Simulation summary

DFT (PBEsol) gives BaSr5SSe3Te2 (Cm) (-1.6% uniaxial strain along [100]) a lowest zone-center optical phonon frequency (negative if imaginary) of 47.85 cm-1.

DFT (r2SCAN) predicts that Cu2CdSiSe4 (Pmn21) (+2% uniaxial strain along [010]) (remark: without LO-TO splitting) has a top zone-centre optical mode of 408 cm-1.

optB88-vdW predicts that Ti4Ni3Cu (Pmmm) has a computed band gap Eg of 0.0 eV.

r²SCAN-L gives TiNb3C2N2 (I4/mmm) a density of electronic states g(E) within roughly 0.2 eV on either side of the Fermi level of 0.418 states/eV per atom.

DFT (PBEsol) predicts that Cs2RbRhF6 (R-3) (+0.75% shear strain between [11-20] and [0001]) has an average nearest-neighbor distance of 2.276 angstrom, a shortest Rb–X distance (X in the first shell) of 2.613 angstrom and a distance from rubidium to the furthest atom in its first coordination sphere of 2.636 angstrom.

PET-OMAD-S (machine-learned potential) predicts that HfP2 (P6/mmm) (remark: doubtful: the cell is unstable against strain in DFT) has a stiffness matrix element C11 of 140.0 GPa, a stiffness matrix element C12 of 145.0 GPa, a stiffness matrix element C13 of 81.01 GPa, a stiffness matrix element C33 of 201.6 GPa and a stiffness matrix element C44 of 3.80 GPa.

HSEsol gives WC-type niobium nitride (-3% uniaxial strain along [11-20]) an average volume per atom of 10 Å^3/atom. When unstrained NbN (P-6m2) is measured, the volume is 10.44 Å³/atom (diffraction).

TM gives Zr4RuPd (P4/mmm) a computed band gap Eg of 0.0 eV.

hybrid DFT (HSE06) gives HfZr3Pd2 (P4mm) an average volume per atom of 20 Å^3/atom.

hybrid DFT (HSE06) gives MoAl3 (P4/mmm) (remark: doubtful) a density of electronic states g(E) within roughly 0.2 eV on either side of the Fermi level of 0.337 states/eV per atom and an average vF of 6.576 10⁵ m/s.

PET-OMAD-S (machine-learned potential) gives HfTaNbSi6 (P2) a lowest zone-center optical phonon frequency (negative if imaginary) of 106.6 cm-1.

HSEsol predicts that Ti2FeIr2PtAl2 (P-4m2) has an average volume per atom of 14 Å^3/atom.

hybrid DFT (HSE06) gives YGa2AlN4 (I-4) a computed Eg^dir of 3.741 eV and a reciprocal of the direction-averaged inverse hole effective mass of 1.649 m_0.

DFT (r2SCAN) predicts that MgZrNi2 (Immm) has an a of 4.393 angstrom, a cell parameter along the b axis of 4.394 angstrom, a unit-cell parameter c of 6.198 angstrom, a calculated density of 6.465 g/cc, an average nearest-neighbor distance of 2.688 angstrom and a mean nearest-neighbour (NN) distance of zirconium for a coordination number of 8 of 2.688 angstrom.

DFT (PBEsol) gives TiRhAl (P63/mmc) a lowest zone-center optical phonon frequency (negative if imaginary) of -40.87 cm-1.

DFT (PBEsol) gives ZnGaAlSeS2Te (P1) a computed Eg^dir of 1.482 eV.